C4H6HgN8 (I41/a): calculated and measured properties

Volume. Measurements give 11.12 Å³/atom (298 K, diffraction). Calculations give 10.69 Å³/atom with r2SCAN+rVV10.